Simulation summary

Sn5O6 in P21/c (+3.6% uniaxial strain along [001], other dimensions held) was studied in PBE0, where its calculated smallest direct gap equals 3.260 eV.
trigonal Zn$_2$SSe in #156 (-1% isotropic strain within the (0001) plane) was studied in Stillinger-Weber (force field), where its volume equals 21.2 Å³/atom.
Within PET-OMat-S (machine-learned potential), Si4GeSn3 in Cm (+2.4% biaxial strain in the (001) plane) is found to have an energy relative to the unstrained cell of 8.826 meV/atom and a mean in-plane stress, positive in tension of 2.159 GPa.
Within RPBE, NaCa4AsO3 in P-6m2 is found to have an electron effective mass of 0.36 m_e.
Ca2P in R-3m (-0.5% biaxial strain in the (0001) plane) was studied in LAK, where its calculated band gap equals 0.00 eV.
Within r2SCAN, hexagonal ZnGeN$_2$ in #187 is found to have a density of states within about 0.2 eV of the Fermi level of 0.352 states/eV per atom and a mean Fermi velocity of 3.454 10⁵ m/s.
orthorhombic TiZrHf$_2$O$_8$ in #21 (under uniaxial strain of -0.8% in the [001] direction) was studied in PBEsol, where its energy relative to the unstrained cell equals 0.359 meV/atom and its uniaxial stress, positive in tension equals -1.027 GPa.
orthorhombic CdGeO$_2$ in #62 was studied in rev-vdW-DF2, where its lattice constant a equals 6.765 Å, its lattice constant b equals 4.639 Å, its lattice constant c equals 7.723 Å, its density equals 5.949 g/cm³ and its mean distance to the nearest neighbour equals 1.961 Å.
NaBeAs in P63/mmc was studied in SevenNet-l3i5 (machine-learned potential), where its elastic constant C44 equals 11.02 GPa, its Poisson's ratio (Hill average) equals 0.261, its longitudinal speed of sound in a polycrystal equals 4.943 km/s, its transverse speed of sound in a polycrystal equals 2.811 km/s and its elastic Debye temperature equals 347.9 K.
AgAs2 in Pa-3 was studied in r2SCAN, where its density of states within about 0.4 eV of the Fermi level equals 0.449 states/eV per atom.
LaScSb2O6 in R3m was studied in SevenNet-0+D3(BJ) (machine-learned potential), where its lowest optical phonon at the zone centre (negative if imaginary) equals -64.11 cm⁻¹.
AlI3O9 in P63 was studied in PBE, where its density equals 4.752 g/cm³, its mean distance to the nearest neighbour equals 1.881 Å, its lattice constant a equals 9.105 Å, its lattice constant c equals 5.371 Å and its mean distance from the Al site to its 6 nearest neighbours equals 1.934 Å.
tetragonal Hf$_2$N in #136 was studied in PW91, where its density of states within about 0.2 eV of the Fermi level equals 0.418 states/eV per atom.
Within LDA, TaNbO5 in Pmn21 is found to have a hole mass (harmonic mean over directions) of 2.234 m_e.
monoclinic VHf$_3$O$_8$ in #12 (under uniaxial strain of +2% in the [010] direction) was studied in PBEsol (remark: doubtful), where its density of states within about 0.4 eV of the Fermi level equals 0.266 states/eV per atom and its spin polarisation near the Fermi level equals 98.75 %.
trigonal Mo$_2$S$_3$Se in #164 was studied in LDA, where its hole mass (harmonic mean over directions) equals 0.850 m_e.
rhombohedral MnCs$_4$As$_2$Cl$_{12}$ in #166 was studied in PBEsol, where its formation energy equals -1.42 eV/atom.
Within r2SCAN+rVV10, rhombohedral Pb$_3$SiS$_8$ in #166 (remark: doubtful: the gap is so narrow that the bands may be crossed or inverted) is found to have a calculated smallest direct gap of 0.244 eV.
orthorhombic FeMoWB$_2$ in #65 was studied in SevenNet-l3i5 (machine-learned potential), where its shear modulus (Hill average) equals 108.4 GPa and its Young's modulus (Hill average) equals 293.2 GPa.
Measurements on Pd (Fm-3m) find a band gap of 0 eV (a metal, no gap). Within PW91, hcp Pd is found to have a calculated band gap of 0.00 eV.
As measured, GeO2 (P3221) has a formation enthalpy of -550 kJ/mol (298 K, thermochemical tables). α-quartz GeO$_2$ was studied in r2SCAN, where its formation energy equals -1.76 eV/atom.
trigonal GeSiCSn in #156 was studied in LDA (remark: doubtful: it includes the strain energy of another functional's geometry), where its formation energy equals 0.46 eV/atom.
monoclinic GeSi$_5$N$_8$ in #6 (+1.2% isotropic strain within the (010) plane) was studied in PBEsol, where its hole mass (harmonic mean over directions) equals 1.165 m_e and its mean in-plane stress, positive in tension equals 6.093 GPa.
Within MS2, orthorhombic TiZnO$_2$Cl$_2$ in #25 (in the CdTiO$_2$Cl$_2$ lattice) is found to have a calculated smallest direct gap of 2.601 eV.